Simulation summary

## Al4SbAs3 [P-43m], +1.5% biaxial strain in the (001) plane
DFT-PBEsol results
strain energy: 3.354 meV atom⁻¹
average in-plane stress (tensile positive): 1.427 GPa

## W4Se7Te [Pm], ε_biax = +1.6% in the (001) plane, all other strains zero
PET-OMat-S+D3(BJ) (machine-learned potential) results
strain energy: 6.864 meV atom⁻¹
average in-plane stress (tensile positive): 3.244 GPa

## SnGeSb2Te5 [R3m]
rSCAN results
remark: doubtful: it includes the strain energy of another functional's geometry
formation energy per atom: -0.1 eV atom⁻¹

## HfO2 [P4_2/nmc], (001) plane strained biaxially by +2.25%
PET-OMAD-S (machine-learned potential) results
remark: without LO-TO splitting
top zone-centre optical mode: 630 cm⁻¹
measured: unstrained HfO2 (monoclinic, P21/c): highest zone-centre phonon 774 cm⁻¹ (highest Raman-active mode, Raman spectroscopy)

## GeSn2N4 [P2_1/m], (001) plane strained biaxially by +2%
DFT-PBE results
a: 8.799 Å
b-axis lattice constant: 3.411 Å
cell parameter along the c axis: 8.608 Å
ρ: 5.450 g cm⁻³
mean distance to the closest neighbouring atom: 1.951 Å
minimum first-shell coordination distance d_min of N: 1.851 Å

## Li4V5Cr3O16 [Cm]
DFT-r2SCAN results
magnetization M: 0.5 μ_B/atom

## CaTiO3 [R3m]
PET-OMat-S (machine-learned potential) results
mean atomic volume: 12 Å^3/atom
measured: CaTiO3 (Pnma): volume 11.17 Å³/atom (diffraction)

## Sn2SiGe3 [P3m1]
PET-MAD-S 1.6 (machine-learned potential) results
formation energy per atom: 0.1 eV atom⁻¹

## La2ScO2 [I4/mmm]
DFT-r2SCAN results
remark: doubtful: a missing or small moment may come from starting with too little spin, or none
density of states within about 0.2 eV of the Fermi energy: 1.402 states/eV per atom

## LaTeCl [P4/nmm]
PET-OMat-S (machine-learned potential) results
remark: without LO-TO splitting
top zone-centre optical mode: 226 cm⁻¹

## HfZrS4 [Pc]
DFT-PBEsol results
mean atomic volume: 20 Å^3/atom

## Mo2RuN3 [Cmc21]
DFT-r2SCAN results
formation energy per atom: -0.2 eV atom⁻¹

## Rh2S3 [R-3c], pressurized to 3 GPa
DFT-PBE results
relative volume change: -1.993 %

## LiF2H [R-3m], (0001) plane strained biaxially by -1%
PBE0@PBE results
calculated band gap: 11.2 eV

## GaAl2Sb3 [P3m1]
DFT-PBEsol results
mean atomic volume: 29 Å^3/atom

## LuYSc2O6 [P4/mmm]
DFT-r2SCAN results
mean atomic volume: 13 Å^3/atom

## Hf2Pt2S7Se [Cm]
PET-OMat-S (machine-learned potential) results
G_VRH: 22.53 GPa
Young's modulus (Voigt–Reuss–Hill average): 57.38 GPa

## BN, sheet, +1.5% biaxial strain in its plane
DFT-HSE06 results
valence band maximum below the vacuum level: 6.7 eV

## low cristobalite (SiO2), -0.5% [001] uniaxial strain
Vashishta (force field) results
lowest ω_opt(Γ) (< 0 if imaginary): 50.44 cm⁻¹

## HfNbN2 [P-6m2]
LDA+SOC results
density of states within about 0.2 eV of the Fermi energy: 0.344 states/eV per atom
mean Fermi velocity ⟨vF⟩: 4.540 10⁵ m/s

## W3MoS4Se4 [Pmm2], -2% biaxial strain in the (010) plane
GFN1-xTB (tight binding) results
mean atomic volume: 17 Å^3/atom

## As2Sb2SeTe5 [Pm], (001) plane strained biaxially by +1%
SevenNet-0+D3(BJ) (machine-learned potential) results
mean atomic volume: 29 Å^3/atom

## K2PdC2 [P-3m1]
PET-OMat-S+D3(BJ) (machine-learned potential) results
mean atomic volume: 24 Å^3/atom

## Fe2Co2Mn [I4mm]
DFT-PBE results
remark: doubtful: it includes the strain energy of another functional's geometry
formation energy per atom: 0.3 eV atom⁻¹